DFT results

| Formula | Symmetry | System | Method | Remark | Result | lab value |
|---|---|---|---|---|---|---|
| Heusler Fe₂TiSi | - | - | mTASK | - | theoretical direct–fundamental gap difference E_dir − Eg with the mTASK functional 0.05 eV | - |
| GaP doped to 10^20 cm⁻³ with zinc, grown at 1000 °C in 10^−1 bar of hydrogen with the anion chemical potential a fraction 0.8 of the way from the anion-poor to the anion-rich limit, and subsequently annealed at 550 °C | - | - | VASP (PBEsol) | - | log₁₀ of the valence-band hole concentration in cm⁻³ 20.00; base-10 logarithm of the compensating charge per cubic centimeter 17.19; chemical-potential supersaturation -0.111 eV | - |
| VW | P4/nmm | (102)-oriented surface | PBE | - | surface energy per unit area 2.9 J/m2 | - |
| HfMoGe | Pnma | (103)-oriented surface | r²SCAN | - | surface energy per unit area 2.4 J/m2 | - |
| Li₂SnF₆ | P3̄1m | - | r2SCAN+rVV10 | - | average electron effective mass 0.81 m0 | - |
| BaPr₄Ni₅ | Cmcm | - | r²SCAN | - | mean atomic volume 24 Å^3/atom | - |
| C–Si in GaN | - | - | VASP (PBE+U) | - | Et − Ev 0.3469 eV; classical barrier for hole capture 0.000229 eV; DLTS peak temperature Tm 162 K; radiative electron capture coefficient 4.08 10⁻¹³ cm³/s | - |
| WO₃ | P31m | - | HSE06 | - | theoretical band gap Eg 3.7 eV | WO3 (γ, monoclinic I): band gap 2.6 eV (298 K) |
| YScAl₂O₆ | Pmc2₁ | - | r²SCAN | - | mean atomic volume 10 Å^3/atom | - |
| Tl3PO4 | Imm2 | - | r²SCAN | - | mean atomic volume 18 Å^3/atom | - |
| hydrogen in tungsten with a vacancy concentration of 5 ppm at 475 °C | - | - | PBE | - | migration barrier ΔEm 0.159 eV; trap-site binding energy 1.29 eV | - |
| 4H-SiC, doped with 10^18.4 cm⁻³ Al, grown at 1650 °C with anion share 1 | - | - | HSE06 defect energies in mass action | in holes, at the solubility limit | log10 doping limit (cm⁻³) 18.37 | - |
| LuNbO4 | Cmm2 | - | HSE06 | - | theoretical band gap Eg 4.8 eV | - |
| UCu₄Al₈ | I4/mmm | H interstitial | r²SCAN | - | binding energy Eb of one inserted H atom -0.57 eV; change in cell volume induced by one extra hydrogen atom 1.6 Å3; total magnetic moment of the cell with one extra H atom relative to the pristine cell 0.03 Bohr magnetons | - |
| HfNF | R3̄m | (0001)-oriented surface | r²SCAN | - | ionization energy 6.3 eV | - |
| Zr2GaAl2Sn | Pmma | - | r²SCAN | - | incompressibility 101 GPa | - |
| CrMoO₆ | C2 | - | a learned potential, on a structure that the potential relaxed and DFT didn't | - | MLIP-relaxed volume (no DFT relaxation) 14.90 Å^3/atom; energy of formation ΔEf from a machine-learned interatomic potential at the geometry optimized with that potential rather than DFT -1.661 eV atom⁻¹; ΔE_MLIP vs. competing phases (MLIP-relaxed, not DFT-relaxed) 74 meV/atom | - |
| HfIr₂Pt | C2/m | - | r²SCAN | - | theoretical band gap Eg 0.0 eV | - |
| ZrBeSi | P6₃/mmc | (101̄2)-oriented surface | RPBE | - | nitrogen adsorption energy calculated with the RPBE functional -1.88 eV | - |
| NdMgSnSb | P4/nmm | - | r²SCAN | 4f levels left out | theoretical band gap Eg 0.0 eV | - |
| NbO₂Br | Pnma | - | r2SCAN+rVV10 | - | mean atomic volume 17 Å^3/atom | - |
| MgI₂ | P4₂/nmc | (001)-oriented surface | r2SCAN+rVV10 | - | ionization energy 6.6 eV | - |
| CuZn | P4/nmm | - | r²SCAN | - | ΔHf -0.1 eV atom⁻¹ | CuZn (Pm-3m): formation enthalpy -23.9 kJ/mol |
| V₃CrB₄ | Amm2 | - | r²SCAN | - | crystallographic density Dx 5.87 g/cc; signed distance to the hull of all other phases (positive above) 2 meV/atom; energy of cohesion 6.08 eV atom⁻¹; D(EF) 0.41 per eV per atom | - |